DFT results

DFT-HSE06 gives SrLa2Sc2O7 (space group P42/mnm) a calculated direct band gap of 5.46 eV, a density of 5.54 g cm⁻³ and an energy above the convex hull of competing phases of 8 meV atom⁻¹.
DFT-HSE06 gives CuCdGaS3 (space group Cm) a calculated direct band gap of 1.46 eV.
DFT-HSE06 predicts that CsK2Sb (space group Fm-3m) has a calculated direct band gap of 1.77 eV. In the lab, it shows a band gap of 1.0 eV (cubic, AlCu2Mn type, p-type).
DFT-HSE06 gives matlockite-type BaClF (space group P4/nmm) a calculated direct band gap of 6.83 eV.
DFT-HSE06 gives MgGa2Te2S2 (space group R-3m) a calculated direct band gap of 2.69 eV and a calculated band-gap energy (incl. SOC) of 1.92 eV.
r²SCANh predicts that KCuZnTe2 (space group I-4m2) has a calculated direct band gap of 1.94 eV, a calculated band-gap energy (incl. SOC) of 1.68 eV, a density of 5.14 g cm⁻³ and an energy above the convex hull of competing phases of 22 meV atom⁻¹. In the lab, KCuZnTe2 (tetragonal, I4/mmm) shows a density of 5.172 g/cm³ (calculated from X-ray cell).
DFT-HSE06 predicts that Cs2Pb2O3 (space group I213) has a calculated direct band gap of 2.46 eV and a calculated band-gap energy (incl. SOC) of 1.83 eV.
DFT-HSE06 predicts that RbSbF6 (space group R-3) has a calculated direct band gap of 7.77 eV.
DFT-HSE06 predicts that FeAlCrO4 (space group Imma) has a calculated direct band gap of 2.99 eV, a density of 4.70 g cm⁻³ and an energy above the convex hull of competing phases of -1 meV atom⁻¹.
DFT-HSE06 predicts that Sr4Ti3O10 (space group I4/mmm) has a calculated direct band gap of 3.71 eV and a calculated band-gap energy (incl. SOC) of 3.36 eV. As measured, Sr4Ti3O10 (I4/mmm) has a band gap of 3.39 eV (film, 49.3 nm, in the basal plane, ellipsometry and reflectivity).
DFT-HSE06 gives ThCN (space group C2/m) a calculated direct band gap of 2.91 eV.
DFT-HSE06 gives SmBiS3 (space group Pnma) (remark: 4f levels left out) a calculated direct band gap of 2.27 eV.
DFT-HSE06 gives Li8MnO6 (space group R-3) a calculated direct band gap of 4.13 eV.
DFT-HSE06 gives Li2S (space group P6_3/mmc) a calculated direct band gap of 4.67 eV.
DFT-HSE06 gives CsAl3(Se2O5)3(SeO3)2 (space group P-62c) a calculated direct band gap of 5.04 eV.
DFT-HSE06 predicts that BaSi6N8 (space group Imm2) has a calculated direct band gap of 4.93 eV.
DFT-HSE06 gives ordered In0.75Al0.25Sb (space group P-43m) a calculated direct band gap of 0.84 eV.
DFT-HSE06 gives Ag2I3Br (space group P21/m) a calculated direct band gap of 1.32 eV.
DFT-HSE06 gives Cu2GeTeS2 (space group Imm2) a calculated direct band gap of 1.23 eV and a calculated band-gap energy (incl. SOC) of 1.00 eV.
DFT-HSE06 gives SiP4Se8 (space group F-43m) a calculated direct band gap of 1.56 eV.
DFT-HSE06 gives chalcopyrite CuGaTe2 a calculated direct band gap of 1.39 eV and a calculated band-gap energy (incl. SOC) of 1.14 eV. Measurements on CuGaTe2 (I-42d) find a band gap of 1.24 eV (at about 300 K) and a band gap of 1.23 eV (chalcopyrite).
DFT-HSE06 gives PbZrF6 (space group Cmme) a calculated direct band gap of 6.57 eV.
DFT-HSE06 gives marcasite-type OsP2 (space group Pnnm) a calculated direct band gap of 1.84 eV, a density of 9.60 g cm⁻³ and an energy above the convex hull of competing phases of -152 meV atom⁻¹. In experiments on it, the density is 9.531 g/cm³ (300 K).
DFT-HSE06 gives orthorhombic Ca2Ge a calculated direct band gap of 0.74 eV and a calculated band-gap energy (incl. SOC) of 0.73 eV.
DFT-HSE06 gives Sr2NiWO6 (space group P2_1/c) a calculated direct band gap of 4.38 eV. As measured, Sr2NiWO6 (I4/m) has a band gap of 3.3 eV (powder, UV-vis diffuse reflectance).
DFT-HSE06 gives Na2Zn2Si2O7 (space group C222_1) a calculated direct band gap of 5.49 eV.
DFT-HSE06 predicts that Cu2Al2TeS3 (space group C2) has a calculated direct band gap of 2.38 eV.
DFT-HSE06 predicts that TiCoBi (space group F-43m) has a calculated direct band gap of 2.17 eV.
DFT-HSE06 gives ZnBe3Te4 (space group P-43m) a calculated direct band gap of 2.71 eV and a calculated band-gap energy (incl. SOC) of 2.40 eV.
DFT-HSE06 predicts that CsPt2S3 (space group R-3m) has a calculated direct band gap of 2.20 eV and a calculated band-gap energy (incl. SOC) of 2.07 eV.
HSEsol gives Mg2CdTeSe2 (space group Cmc2_1) a calculated direct band gap of 2.74 eV, a calculated band-gap energy (incl. SOC) of 2.55 eV, a density of 4.33 g cm⁻³ and an energy above the convex hull of competing phases of 60 meV atom⁻¹.
DFT-HSE06 predicts that Cu2InAlSe3S (space group P1) has a calculated direct band gap of 1.59 eV and a calculated band-gap energy (incl. SOC) of 1.55 eV.